DFT results

Cu2VTe4 in P-42m
functional: optB88-vdW
calculated energy gap: 0.0 eV

Mg2V2O7 in #12, under biaxial strain of -1% in the (100) plane
functional: revM11
calculated energy gap: 9.7 eV

Hf2TaSi6 in #21
functional: HSE06 hybrid DFT
calculated energy gap: 0.0 eV

K2MgZnSTe2 in Cm
functional: HSE06 hybrid DFT
calculated energy gap: 3.0 eV

Rh3Pt3Au2Zn4 in I4/mmm, -0.8% uniaxial strain along [001]
functional: r2SCAN meta-GGA
calculated energy gap: 0.0 eV

Ga5Al2P3Sb4 in R3m, at 1.5 GPa
functional: PBE0
calculated energy gap: 0.8 eV

Pb2Ge3Si3 in Amm2
functional: SCAN
calculated energy gap: 0.0 eV

Sc2InAl3As6 in Pm
functional: r²SCAN+SOC
calculated energy gap: 0.0 eV

Al7As5Sb2 in #160, 3 GPa
functional: HSE06 hybrid DFT
calculated energy gap: 1.0 eV

NbW2S4Te2 in Cm, at 3 GPa
functional: r²SCAN+D3(BJ)
calculated energy gap: 0.0 eV

InVO4 in #30
functional: HSE06 hybrid DFT
calculated energy gap: 3.7 eV

KRhTe2 in #164
functional: optB86b-vdW
calculated energy gap: 0.5 eV

Sr2WAlO6 in #225
functional: HSE06 hybrid DFT
calculated energy gap: 0.0 eV

Sc5YO9 in P31m
functional: HSE06 hybrid DFT
calculated energy gap: 5.2 eV

InAl2P3 in #156, biaxially strained by +1% in the (0001) plane, cell otherwise fixed
functional: HSE06 hybrid DFT
calculated energy gap: 2.1 eV

BaSrLaRuO6 in #146, +3% [11-20] uniaxial strain, lateral dimensions fixed
functional: rev-vdW-DF2
remark: not the ground state
calculated energy gap: 0.2 eV

Ta3Nb5Au2 in #38, 4 GPa
functional: r²SCAN+D3(BJ)-ATM+SOC
calculated energy gap: 0.0 eV

PtS in #131, shear strain of +1.5% between the [110] and [001] directions
functional: revPBE0
calculated energy gap: 2.4 eV
expt.: unstrained PtS (P42/mmc): optical gap = 1.4 eV (at an unstated temperature, by diffuse reflectance)

Na2PtSe2 in Cmc21, -1.2% uniaxial strain along [010]
functional: evGW@r²SCAN
calculated energy gap: 2.3 eV

MnFeSe2 in #115
functional: r²SCAN+rVV10
calculated energy gap: 0.0 eV

Rb2YBiTe4 in #10
functional: GW (G0W0@r²SCAN)
calculated energy gap: 2.5 eV

Co4Pt in #71, at the lattice parameters of Co4Ni
functional: HSE06 hybrid DFT
calculated energy gap: 0.0 eV

ReMo3S4Se2Te2 in P3m1
functional: r²SCAN+D3(BJ)
calculated energy gap: 0.0 eV

CaSe2 in #140
functional: HSE06 hybrid DFT
calculated energy gap: 1.3 eV

CsCu in #221
functional: HSE06 hybrid DFT
calculated energy gap: 0.0 eV

CdSbP in #1
functional: HSEsol
calculated energy gap: 0.7 eV

Ge2Sn2SSe3 in #25
functional: MS2
calculated energy gap: 0.0 eV

BaIr2Ru in #160
functional: r²SCAN+rVV10
calculated energy gap: 0.0 eV

CdSiBi2 in #122
functional: optPBE-vdW
calculated energy gap: 0.0 eV

Ca2ZnO3 in P21/m
functional: r2SCAN meta-GGA
calculated energy gap: 3.6 eV

Ti3Mo2Si2C7 in #160
functional: DFT (PBEsol)
calculated energy gap: 0.0 eV

BaAuIn5 in #123
functional: SG4
calculated energy gap: 0.0 eV